Mg3Ag (Pm-3m)
functional: DFT (r2SCAN)
magnetic moment: 0.00 μB per atom

CaHfO3 (Cmcm)
functional: r²SCAN+rVV10
magnetic moment: 0.00 μB per atom

full-Heusler Co2FeGa
functional: DFT-PBE
magnetic moment: 1.25 μB per atom
experiment: saturation moment per atom = 1.292 μB

NaMoF4 (P2/c)
functional: DFT-PBE
magnetic moment: 0.00 μB per atom

Cs2KTiF6 (I4/mmm)
functional: DFT (r2SCAN)
remark: the magnetic order is undecided
magnetic moment: 0.10 μB per atom

LiTl2CuTe2 (Pmn21)
functional: r²SCAN+rVV10
magnetic moment: 0.00 μB per atom

SrB2OF6 (C2/c)
functional: DFT-PBE
magnetic moment: 0.00 μB per atom

Hf2Ni (I4/mcm)
functional: DFT (r2SCAN)
magnetic moment: 0.00 μB per atom